{"formula": "WSSe", "sg": "P3m1", "case": "P3m1 order with 33% unlike pairs", "experiment": "WSSe (R3m): optical gap 1.77 eV (film, 1 layer, 295 K, micro-photoluminescence peak)", "xc": "GAM", "calculated bandgap energy [eV]": 0.54}
{"formula": "orthorhombic carbon disulfide", "sg": "Cmce", "case": "under biaxial strain of +4.5% in the (010) plane", "xc": "r²SCAN+D3(BJ)", "mean atomic volume [Å³/atom]": 26.9}